1. Zn7FeScO10 (space group Pm): r²SCAN+U largest atomic moment 3.81 μB, lead of parallel spins over the best other order -132 meV per magnetic atom
2. SrCr3O4 (space group Pm-3n): r²SCAN+U largest atomic moment 2.91 μB, magnetisation 0.00 T
3. Y3MnO6 (space group P-1): r²SCAN+U largest atomic moment 3.25 μB, magnetisation 0.00 T, lead of parallel spins over the best other order -9 meV per magnetic atom
4. Co2HfO6 (space group P-31m): r²SCAN largest atomic moment 0.58 μB, magnetisation 0.26 T, size of the spin polarisation at Fermi level 100 %, lead of parallel spins over the best other order 25 meV per magnetic atom
5. CuV2O6 (space group P-1): r²SCAN+U (remark: the magnetic order is undecided) largest atomic moment 0.71 μB, magnetisation 0.11 T, lead of parallel spins over the best other order 0.0 meV per magnetic atom; vs experimental value: ordered moment 0.7 μB (triclinic, for Cu, 0 K, powder neutron diffraction with NMR extrapolation)
6. NiTiSiO5 (space group Pnma): r²SCAN largest atomic moment 1.65 μB, magnetisation 0.00 T, lead of parallel spins over the best other order -4 meV per magnetic atom
7. Ni2ZrO5 (space group P-1): r²SCAN+U largest atomic moment 1.66 μB, magnetisation 0.00 T, lead of parallel spins over the best other order -9 meV per magnetic atom
8. BiZn23Fe3O30 (space group Cm): r²SCAN+U largest atomic moment 3.77 μB, magnetisation 0.00 T, lead of parallel spins over the best other order -232 meV per magnetic atom
9. Ti7Ge (space group Pnma): r²SCAN (remark: the magnetic order is undecided) largest atomic moment 0.31 μB, magnetisation 0.06 T, size of the spin polarisation at Fermi level 5 %, lead of parallel spins over the best other order 0.0 meV per magnetic atom
10. Li5Co5Fe2Al2O14 (space group P2/m): r²SCAN+U largest atomic moment 3.94 μB, magnetisation 0.00 T, lead of parallel spins over the best other order -71 meV per magnetic atom
11. Rb3Cu2Cl9 (space group R-3c): r²SCAN largest atomic moment 0.81 μB, magnetisation 0.00 T, lead of parallel spins over the best other order -20 meV per magnetic atom
12. BaYGe2 (space group Cmcm): r²SCAN largest atomic moment 0.09 μB, magnetisation 0.00 T, size of the spin polarisation at Fermi level 0.00 %
13. NiSnSb2S6 (space group Pmn21): r²SCAN+rVV10 largest atomic moment 1.39 μB, magnetisation 0.00 T, lead of parallel spins over the best other order -1 meV per magnetic atom
14. pyrite-type nickel diselenide (space group Pa-3): r²SCAN+rVV10 largest atomic moment 1.19 μB, magnetisation 0.00 T, size of the spin polarisation at Fermi level 0.00 %
15. HfCrSn2 (space group Pmmm): r²SCAN largest atomic moment 3.76 μB, magnetisation 0.00 T, size of the spin polarisation at Fermi level 0.00 %, lead of parallel spins over the best other order -162 meV per magnetic atom
16. YMn2CmO3Se2 (space group C222): HSE06 largest atomic moment 6.37 μB, magnetisation 0.00 T, lead of parallel spins over the best other order -116 meV per magnetic atom
17. V3Fe5Zn2 (space group P4/mmm): r²SCAN (remark: the magnetic order is undecided) largest atomic moment 2.76 μB, magnetisation 0.82 T, size of the spin polarisation at Fermi level 6 %
18. Ba2HfIrO6 (space group P-3m1): r²SCAN largest atomic moment 0.50 μB, magnetisation 0.08 T, size of the spin polarisation at Fermi level 100 %, lead of parallel spins over the best other order 14 meV per magnetic atom
19. NbVS3 (space group P-3): r²SCAN+rVV10 largest atomic moment 2.04 μB, magnetisation 0.00 T, size of the spin polarisation at Fermi level 0.00 %, lead of parallel spins over the best other order -57 meV per magnetic atom
20. Cu4ZnMn2O8Te (space group C2/m): r²SCAN+U largest atomic moment 4.17 μB, magnetisation 0.00 T, lead of parallel spins over the best other order -11 meV per magnetic atom
21. V(AsO4)F (space group Pnma): r²SCAN+U+rVV10 largest atomic moment 0.81 μB, magnetisation 0.13 T, lead of parallel spins over the best other order 1 meV per magnetic atom
22. In2VAsSe6 (space group Imma): r²SCAN+rVV10 (remark: the magnetic order is undecided) largest atomic moment 2.02 μB, magnetisation 0.09 T, size of the spin polarisation at Fermi level 100 %, lead of parallel spins over the best other order 1 meV per magnetic atom
23. CrTiMoO6 (space group P21/c): r²SCAN+U largest atomic moment 2.42 μB, magnetisation 0.50 T, lead of parallel spins over the best other order 2 meV per magnetic atom
24. Sr4BiO7 (space group P21): r²SCAN (remark: the magnetic order is undecided) largest atomic moment 0.80 μB, magnetisation 0.06 T, lead of parallel spins over the best other order 0.0 meV per magnetic atom